DFT (PBE) gives Nb<sub>4</sub>P<sub>4</sub>SeS<sub>3</sub> (space group C2) (remark: doubtful: it includes the strain energy of another functional's geometry) a ΔE<sub>mix</sub> vs. Immm NbPSe and Immm NbPS of 7.220 meV per atom.
DFT (PBEsol) predicts that Sr<sub>3</sub>AlN<sub>3</sub> (space group P6<sub>3</sub>/m) has a lattice parameter a of 7.552 angstrom, a c-axis length of 5.333 angstrom, a volumetric mass density of 4.184 g cm⁻³, an average distance from each atom to its closest neighbor of 2.142 angstrom and an average distance from Al to its 3 nearest neighbors of 1.853 angstrom.
r2SCAN meta-GGA gives tetragonal SrHfO<sub>3</sub> (space group I4/mcm) a calculated smallest valence-to-conduction band gap at the same k-point of 4.775 eV. Measurements on SrHfO3 (Pnma) find a band gap of 6.1 eV (film, spectroscopic ellipsometry).
vdW-DF-cx predicts that VSe<sub>2</sub> (space group P-3m1) has a magnetization M of 0.13 μ_B/atom.
DFT (PBEsol) predicts that the RbCd<sub>4</sub>As<sub>3</sub> (11-20) surface (space group R-3m) (4.5 Å film) has a VBM depth below vacuum of 4.08 eV.
r2SCAN meta-GGA gives an In-for-Sn substitution (next to 4 Sn) in ordered Sn<sub>0.5</sub>Ge<sub>0.3</sub>Si<sub>0.2</sub> (space group Cm) (1 in 15) an energy of substitution of 0.07 eV.
DFT-LDA predicts that Nb<sub>2</sub>MoN<sub>3</sub> (space group P-6m2) (remark: doubtful) has a density of electronic states g(E) within roughly 0.4 eV on either side of the Fermi level of 0.311 states/eV per atom.
PET-OMat-S (machine-learned potential) gives ordered Mg<sub>0.2</sub>Zn<sub>0.8</sub>S (space group R3m) a bulk elastic modulus of 66 GPa.
DFT (PBE) gives the NiAl<sub>2</sub> (001) surface (space group Immm) (8.0 Å film) a work function φ of 4.15 eV.
PBE+D3(BJ) predicts that W2S3Te (space group Pmn21) has a lattice parameter a of 3.239 angstrom, a unit-cell edge length b of 5.571 angstrom, a c-axis length of 12.77 angstrom, a volumetric mass density of 8.528 g cm⁻³, an average distance from each atom to its closest neighbor of 2.458 angstrom and a mean interlayer distance of 6.382 angstrom.
DFT-LDA predicts that a neutral Mg-on-Zn antisite (site 1 of 2) in MgZn3O4 (space group I-42m) (under +2.4% of biaxial strain in the (001) plane, 32-atom cell, from the pure elements) (remark: doubtful: it includes the strain energy of another functional's geometry) has an energy of formation of -2.39 eV.
AM05 gives MnCdV<sub>2</sub>O<sub>7</sub> (space group C2) (remark: not the ground state) a highest spin moment of any atom of 4.229 μB.
DFT (PBE) predicts that a Cd-for-Au substitution (next to 5 In and 3 Sb) in Au<sub>2</sub>In<sub>3</sub>Sb (space group R3m) (1 in 8) has a density of electronic states g(E) within roughly 0.4 eV on either side of the Fermi level of 0.356 states/eV per atom.
r2SCAN meta-GGA gives Cu<sub>3</sub>Sn (space group P6<sub>3</sub>/mmc) a mean atomic volume of 14.0 Å3/atom. In the lab, Cu3Sn (Cmcm) shows a volume of 14.29 Å³/atom (293 K, diffraction).
DFT (PBEsol) predicts that a P-for-Se substitution (site 4 of 4) in CdHg<sub>4</sub>ZnSe<sub>6</sub> (space group Cm) (16.7% P) has a lattice parameter a of 7.307 angstrom, a unit-cell edge length b of 12.68 angstrom, a c-axis length of 7.333 angstrom, an average bond length at the dopant site (4 nearest neighbors) of 2.421 angstrom and a change in average atomic volume of -3.000 %.
DFT (PBE) predicts that Ge<sub>3</sub>Si<sub>6</sub>C (space group Cm) (remark: doubtful: it includes the strain energy of another functional's geometry) has a ΔE<sub>f</sub> of 0.21 eV per atom.